Calculated properties

Formula, Symmetry, System, Method, Result, experiment
orthorhombic Mn3FeNi2Al6 intermetallic, Cmmm, -, DFT (PBEsol), formation energy referenced to the P4/mmm phases of MnFeAl2 and MnNiAl2 -3.832 meV/atom; polycrystalline Poisson's ratio ν (Hill average) 0.253; v_L (polycrystal) 7.040 km s⁻¹; shear sound speed (polycrystalline) 4.048 km s⁻¹; Θ_D (elastic) 583.3 K, -
tetragonal TiCo2Ga intermetallic, I4/mmm, -, r2SCAN+rVV10, magnetization M 0.26 μB/atom, TiCo2Ga (Fm-3m): saturation moment per atom 0.1875 μB
LaYV2O8, I-4, -, r2SCAN meta-GGA, conduction-band effective mass 2.11 m_0, -
tetragonal Ti3Co2Cu intermetallic, P4/mmm, biaxially strained by -1.5% in the (001) plane, DFT (PBEsol), "near-Fermi-level density of states (DOS, window half-width ≈ 0.2 eV) 1.198 states/eV per atom; DOS spin polarization near E_F 15.02 %; maximum local spin moment 0.622 Bohr magnetons; E(ε) − E(0) 2.495 meV/atom; average in-plane stress (σ_xx + σ_yy)/2 (tensile > 0) -1.786 GPa", -